First-principles data

A neutral Ga self-interstitial (Ga_i) in In3GaTeSe3 (No. 31) (cell size N_atoms = 32) was studied in r2SCAN+D3(BJ), where its computed widest gap near the Fermi level equals 0.915 eV and its computed gap between filled and empty levels equals 0.000 eV. Within r2SCAN, Ni substituting for Be in wurtzite BeO (P63mc) (1 in 36) (remark: doubtful: the run may have ended in a false, metastable or unconverged electronic or spin state) is found to have a computed widest gap near the Fermi level of 3.848 eV and a computed gap between filled and empty levels of 0.000 eV. Experimentally, undoped BeO (wurtzite, P63mc) has a band gap of 10.6 eV. Cd2OS (No. 122) was studied in HSE06, where its computed widest gap near the Fermi level equals 1.335 eV and its computed gap between filled and empty levels equals 1.335 eV. Within CAM-B3LYP, indium arsenate (No. 141) is found to have a computed widest gap near the Fermi level of 6.894 eV and a computed gap between filled and empty levels of 6.894 eV. Zn substituting for Al in ScIn2AlN4 (R3m) (1 in 4) was studied in DD-r2SCANH, where its computed widest gap near the Fermi level equals 2.108 eV, its computed gap between filled and empty levels equals 0.000 eV, its net spin moment of the cell equals 1 μB and its largest spin moment on one atom equals 0.206 μB. A neutral I vacancy (site 3 of 3) in Rb4KI5 (Immm) (30-atom cell) was studied in HSE12, where its computed widest gap near the Fermi level equals 3.858 eV, its computed gap between filled and empty levels equals 0.496 eV, its net spin moment of the cell equals 1 μB and its largest spin moment on one atom equals 0.025 μB. A neutral K self-interstitial (K_i) in B1 potassium hydride (cell size N_atoms = 32) was studied in r2SCAN, where its computed widest gap near the Fermi level equals 3.846 eV and its computed gap between filled and empty levels equals 0.000 eV. Within LAK, a Mg atom occupying a Sc lattice site (MgSc) in scandium dioxide (No. 12) (1 out of 8) is found to have a computed widest gap near the Fermi level of 3.930 eV and a computed gap between filled and empty levels of 0.000 eV. Within HSE06, a Mo atom occupying a Sn lattice site (MoSn) in perovskite barium stannate (1 out of 7) is found to have a computed widest gap near the Fermi level of 2.230 eV, a computed gap between filled and empty levels of 0.984 eV and a net spin moment of the cell of 2 μB. Measurements on undoped BaSnO3 (perovskite, Pm-3m) find a band gap of 3.1 eV. A Te atom occupying a P lattice site (TeP) (site 2 of 2) in Ga3PAs2 (No. 156) (dopant: Te, 25%) was studied in HSE06 (remark: doubtful: the moment doesn't fit the electron count, so bands are partly filled on this k-mesh), where its computed widest gap near the Fermi level equals 0.761 eV, its computed gap between filled and empty levels equals 0.000 eV, its net spin moment of the cell equals 0.556 μB and its largest spin moment on one atom equals 0.110 μB. A neutral In vacancy (site 2 of 2) in RbYIn2I6 (R3) (30-atom cell) was studied in LDA (remark: doubtful: the moment doesn't fit the electron count, so bands are partly filled on this k-mesh), where its computed widest gap near the Fermi level equals 2.033 eV and its computed gap between filled and empty levels equals 0.000 eV. zircon-type gadolinium vanadate was studied in HSE06, where its computed widest gap near the Fermi level equals 4.552 eV, its computed gap between filled and empty levels equals 4.552 eV and its largest spin moment on one atom equals 6.949 μB. A Hg atom occupying an In lattice site (HgIn) (site 1 of 4) in In4Al3PAs6 (No. 160) (1 out of 12) was studied in r2SCAN+rVV10 (remark: doubtful), where its computed widest gap near the Fermi level equals 0.508 eV. Within PBEsol, a Ni atom occupying an Ag lattice site (NiAg) in AgTaCl6 (No. 148) (1 out of 4) is found to have a computed widest gap near the Fermi level of 0.991 eV and a computed gap between filled and empty levels of 0.000 eV. A Sn atom occupying a Si lattice site (SnSi) in copper metasilicate (No. 51) (dopant: Sn, 12.5%) was studied in SCAN0 (remark: not the ground state), where its computed widest gap near the Fermi level equals 5.009 eV, its computed gap between filled and empty levels equals 5.009 eV, its net spin moment of the cell equals 8 μB and its largest spin moment on one atom equals 0.797 μB. When undoped CuSiO3 (dehydrated dioptase, R-3) is measured, the band gap is 3.52 eV (powder, 300 K, UV-VIS reflectance). Within GW (G0W0@r2SCAN), CuAuF5 (No. 15) is found to have a computed widest gap near the Fermi level of 4.297 eV and a computed gap between filled and empty levels of 4.297 eV.